First-principles data

| crystal | symmetry | system | functional | remark | result | observed |
|---|---|---|---|---|---|---|
| In$_3$Te$_2$S | P$\bar{3}$m1 | +1.5% biaxial strain in the (0001) plane | r²SCAN | - | volume 27.9 Å^3/atom | - |
| SnHfSi$_2$O$_8$ | P2/m | Pm order with 67% unlike pairs | HSE | doubtful: a label or description may not fit the structure that was computed | computed bandgap 3.83 eV | - |
| Fe$_2$PtNi | Cmmm | -1% biaxial strain in the (010) plane | GGA-PBEsol | - | a 5.085 Å; b lattice parameter 7.405 Å; cell length c 2.586 Å; D$_{calc}$ 12.46 g/cc; mean NN distance 2.543 Å; distance from iron to the closest atom in its first coordination shell 2.543 Å | - |
| vulcanite CuTe | Pmmn | - | DFT-LDA | - | volume 21.1 Å^3/atom | volume = 21.37 Å³/atom (diffraction) |
| corundum-type In2O3 | R-3c | - | PW91 | - | m$_e$* 0.16 m_e | In2O3 (Ia-3): electron mass = 0.3 m_e (crystalline) |
| wurtzite AlAs | P63mc | - | GW (G0W0 from LDA) | - | computed direct band gap 2.123 eV | AlAs (F-43m): smallest direct gap = 3.13 eV (Γ point) |
| CsAsF6 | R-3 | - | GGA-PBEsol | - | volume 17.1 Å^3/atom | - |
| HfZr3O8 | I-42m | +1.5% uniaxial strain along [110] | GGA-PBEsol | - | computed direct band gap 4.102 eV | - |
| Mg$_3$P$_2$ | P$\bar{3}$m1 | - | WC | - | wavenumber of the lowest-lying optical phonon at the Brillouin zone centre (negative if imaginary) 160.7 cm-1 | - |
| B$_2$NAs | R3m | on the lattice of B2NP | GGA-PBE | - | density of states within about 0.2 eV of the Fermi energy 0.078 states/eV per atom | - |
| Nb$_3$Sn | Pm$\bar{3}$m | - | revPBE | - | E$_f$ -0.07 eV per atom | NbSn0.3333 (alloy, Pm-3n): formation enthalpy = -21.59 kJ/mol (298 K, Knudsen effusion mass spectrometry at high temperature) |
| Ge$_2$BiGaS$_5$ | P3m1 | at 6 GPa | r²SCAN+rVV10 | - | computed bandgap 0.00 eV | - |
| wurtzite CdS | P63mc | - | DFT-LDA | doubtful: it includes the strain energy of another functional's geometry | E$_f$ -0.68 eV per atom | formation enthalpy = -34.6 kcal/mol (291 K) |
| LiC | Immm | +2.4% biaxial strain in the (001) plane | PBE+D3 | - | E$_{strained}$ − E$_{unstrained}$ 4.908 meV per atom; mean in-plane normal stress in the tension-positive convention 2.862 GPa | - |
| Ge4STe3 | Pm | +2.25% biaxial strain in the (001) plane, other dimensions held | rev-vdW-DF2 | - | computed bandgap 0.46 eV | - |
| ScInAl$_2$O$_6$ | R32 | R32 order with 100% unlike pairs | r²SCAN | doubtful: it includes the strain energy of another functional's geometry | E$_f$ -3.02 eV per atom | - |